Computed values

With r2SCAN+U+rVV10, we obtain for KAgCoCl5 [C2/c] a volume of 25.8 Å³ per atom.

Calculations on ordered Ba0.5Sr0.5MgSn [P-3m1, no. 164] with r2SCAN yield a volume of 32.2 Å³ per atom.

With r2SCAN+rVV10, we obtain for C6H15SSb [P31c] a volume of 9.7 Å³ per atom. Experimentally, it has a volume of 10.18 Å³/atom (150 K, diffraction).

Calculations on Pa2H2SeS2 [R-3m, no. 166] with r2SCAN+rVV10 yield a volume of 19.0 Å³ per atom.

With r2SCAN, we obtain for the calcium nickel phosphide CaNi5P3 [Cmcm, no. 63] a volume of 13.0 Å³ per atom.

With r2SCAN+U+rVV10, we obtain for the potassium manganese bromide KMn5Br12 [C2/m, no. 12] a volume of 28.1 Å³ per atom.

With r2SCAN, we obtain for intermetallic Hf2Ir [Fd-3m, no. 227] a volume of 19.6 Å³ per atom.

Calculations on TlBiSeCl2 [Cmcm, no. 63] with r2SCAN+rVV10 yield a volume of 30.5 Å³ per atom.